When Li3LaS3 (R-3) is calculated with the RPA on the volume (on r2SCAN's orbitals), the volume by the RPA is 20.85 Å³ per atom. When AgGa2Te3I (P1) is calculated with the RPA on the volume (on r2SCAN's orbitals), the volume by the RPA is 32.12 Å³ per atom. When CaTh3N4 (Cmmm) is calculated with the RPA on the volume (on r2SCAN's orbitals), the volume by the RPA is 16.91 Å³ per atom. When β-gallium oxide hydroxide is calculated with the RPA on the volume (on r2SCAN's orbitals), the volume by the RPA is 7.97 Å³ per atom. Measurements on GaO(OH) (Pnma) find a volume of 8.21 Å³/atom (303 K, diffraction). We ran the RPA on the volume (on PBEsol's orbitals) on Na4AgCl5 (Immm) and found that its volume by the RPA is 21.81 Å³ per atom. We ran the RPA on the volume (on r2SCAN's orbitals) on Mg3BN3 (P63/mmc) and found that its volume by the RPA is 12.39 Å³ per atom. Experiment gives it a volume of 12.46 Å³/atom (diffraction). We ran the RPA on the volume (on r2SCAN's orbitals) on Ga4SiO8 (C2/m) and found that its volume by the RPA is 10.46 Å³ per atom. We ran the RPA on the volume (on r2SCAN's orbitals) on lithium metagermanate (Cmc21) and found that its volume by the RPA is 10.54 Å³ per atom. Experimentally, it has a volume of 10.66 Å³/atom (diffraction). We ran the RPA on the volume (on PBEsol's orbitals) on sodium metagermanate (Cmc21) and found that its volume by the RPA is 13.90 Å³ per atom. Measurements on it find a volume of 13.83 Å³/atom (diffraction). When NaAlO2 (Pna21) is calculated with the RPA on the volume (on PBEsol's orbitals), the volume by the RPA is 12.49 Å³ per atom. When NaAg3O2 (Ibam) is calculated with the RPA on the volume (on PBEsol's orbitals), the volume by the RPA is 16.01 Å³ per atom. Measurements on it find a volume of 16.00 Å³/atom (diffraction). When CaTh4Pd15 (P4/mmm) is calculated with the RPA on the volume (on r2SCAN's orbitals), the volume by the RPA is 18.05 Å³ per atom.